formula & space group & functional & result & experimental value \\
\hline
GdRhTe & F-43m & HSE & calculated E_g^dir 0.98 eV; calculated band gap with SOC 0.73 eV & - \\
Mg3(BO3)2 & Pnnm & HSE & calculated E_g^dir 7.61 eV; calculated density 3.10 g cm⁻³; E_compound − E_competing phases -12 meV atom⁻¹ & density 3.04 g/cm³ (kotoite, given as specific gravity) \\
chalcopyrite MgGeAs2 & - & HSEsol & calculated E_g^dir 1.58 eV; calculated band gap with SOC 1.51 eV; calculated density 4.24 g cm⁻³; E_compound − E_competing phases 12 meV atom⁻¹ & - \\
rock-salt ZnO & Fm-3m & HSE & calculated E_g^dir 3.96 eV & ZnO (P63mc): band gap 3.37 eV (powder, 10 K, photoluminescence) \\
Ag2SiTe2Se & Cmc21 & HSE & calculated E_g^dir 1.45 eV & - \\
Bi3AsS3 & R3m & HSE & calculated E_g^dir 1.89 eV & - \\
wurtzite MgTe & P63mc & HSE & calculated E_g^dir 3.30 eV; calculated density 3.73 g cm⁻³; E_compound − E_competing phases -506 meV atom⁻¹ & band gap 3.49 eV (β, wurtzite, direct), density 3.86 g/cm³ (hexagonal) \\
In2SbP & I-42d & HSE06+D3 & calculated E_g^dir 0.99 eV; calculated density 5.53 g cm⁻³; E_compound − E_competing phases 22 meV atom⁻¹ & - \\
Ag2ZnSiS4 & I-4 & HSE & calculated E_g^dir 3.02 eV & Ag2ZnSiS4 (Pc): optical gap 3.28 eV (at an unstated temperature, by diffuse reflectance spectroscopy) \\
Ruddlesden-Popper Ba2ZrO4 & I4/mmm & r2SCANh & calculated E_g^dir 4.63 eV; calculated density 6.06 g cm⁻³; E_compound − E_competing phases -9 meV atom⁻¹ & - \\
Li4Sr2MgSi2N6 & C2/m & HSE & calculated E_g^dir 4.26 eV & - \\
Ga2GeSe & I-42d & HSE & calculated E_g^dir 1.28 eV; calculated band gap with SOC 1.18 eV & - \\
CrSI & Pmmn & HSE & calculated E_g^dir 1.52 eV & - \\
PbSb2O6-type CaSb2O6 & - & HSE & calculated E_g^dir 5.24 eV; calculated density 5.23 g cm⁻³; E_compound − E_competing phases -98 meV atom⁻¹ & - \\
Al5P3Se3 & Cm & HSE & calculated E_g^dir 2.15 eV; calculated band gap with SOC 2.11 eV; calculated density 3.13 g cm⁻³; E_compound − E_competing phases 41 meV atom⁻¹ & - \\
La3Ga5O12 & Ia-3d & HSE06+D3 & calculated E_g^dir 4.92 eV; calculated band gap with SOC 4.91 eV; calculated density 6.43 g cm⁻³; E_compound − E_competing phases 9 meV atom⁻¹ & - \\